Calculated properties

Compound  Space group  Case  Theory  Remark  Calculated band gap [eV]  observed
ordered MgSnSe<sub>1.5</sub>Te<sub>0.5</sub>  Cm  biaxial ε<sub>∥</sub> = -1%, (100) plane  CAM-B3LYP  -  2.71  -
α-Li<sub>2</sub>O  -  uniaxial strain ε = +1% along [001]  DFT-HSE06  -  6.56  unstrained Li2O (Fm-3m): optical gap = 6.6 eV (optical absorption)
Ca1 Cs1 F1 H2  P4/mmm  -  DD-PBE0  -  5.64  -
O1 Ta1  R-3m  lattice parameters set to VO values  WC  -  0.00  -
O3 Sc2  C2/m  lattice parameters set to Ga<sub>2</sub>O<sub>3</sub> values  LMBJ  doubtful: a control may not isolate what it is meant to, or may not be quite as described  4.52  unstrained O3 Sc2 (Ia-3): band gap = 6.0 eV (approximate)
Ag1 Cu1 Sc1 Zn1  F-43m  -  HSEsol  -  0.00  -
ordered Mg<sub>0.25</sub>Cd<sub>0.25</sub>Hg<sub>0.5</sub>Se  Pm  -  DFT-HSE06  -  1.08  -
Ga1 In2 Si3 Sr6  C2  -  DFT-r2SCAN  -  0.00  -
In2 N4 Si1 Zn1  I-42m  -  PBE0  -  2.87  -
Mg1 Pb4 S5  R-3m  2 GPa  LAK  -  0.86  -
cinnabar (HgS)  -  -  B3LYP  -  2.51  band gap = 2.0 eV (hexagonal, 300 K)
Be1 Te2 Zn1  P3m1  biaxial ε<sub>∥</sub> = -2.25%, (0001) plane  DFT-r2SCAN  -  1.92  -
Nb5 W1  Cmmm  -  DFT-HSE06  -  0.00  -
Al1 O1 Sc2  P6<sub>3</sub>/mmc  -  HSE12s  -  0.00  -
Mo2O3  R-3c  -  HSEsol+SOC  -  0.00  -
Al1 P1 S1 Zn1  R3m  +2% biaxial strain in (10-10), no Poisson relaxation  TASK  -  3.20  -
stannite Ag<sub>2</sub>CdGeSe<sub>4</sub>  -  -  DFT-HSE06  -  0.88  -
Mo1 P1  P-6m2  +3% biaxial strain in (11-20), no Poisson relaxation  rSCAN  -  0.00  unstrained Mo1 P1 (P-6m2): band gap = 0 eV (a metal, no gap)
Hf1 Mo1 S8 Ti2  P3m1  -  DFT-HSE06  -  0.00  -
Hf1 In2 Pt2  C2/m  -  DFT-r2SCAN  -  0.00  -
ordered Hf<sub>0.25</sub>Zr<sub>0.5</sub>Ti<sub>0.25</sub>O<sub>2</sub>  Cmmm  -  DFT-r2SCAN  -  2.98  -
In3Al2As5  R3m  at 3 GPa  DFT-HSE06  -  1.26  -
cubic CsYbCl<sub>3</sub>  -  -  DFT-HSE06  -  3.17  -
CaMgTe2  R-3m  -  DFT-HSE06  -  2.34  -
Ag3 As2 Au1 Cs1 Rb1  Cm  lattice parameters set to RbCsAg<sub>3</sub>AuP<sub>2</sub> values  HISS+SOC  -  1.59  -
Ag1 Cl6 K1 Sb1  C2  lattice parameters set to KAgBiCl<sub>6</sub> values  DFT-r2SCAN  -  0.00  -
Ga3 Mg2 Ni1  Pmm2  -  WC  -  0.00  -
ordered Rb<sub>0.5</sub>Na<sub>0.5</sub>AgSe  P-3m1  -  DFT-r2SCAN  -  0.48  -
Co1 Mg1 Zr1  Cmcm  9 GPa  optB88-vdW  -  0.00  -
Mn1 O6 Pd2 Pt1  Cmmm  -  DFT-HSE06  doubtful  0.28  -
Ba2CaO3  Immm  -  mBJ  -  3.55  -
Ag1 Au2 In2 Ni1  C2  -  vdW-DF3-opt2  -  0.00  -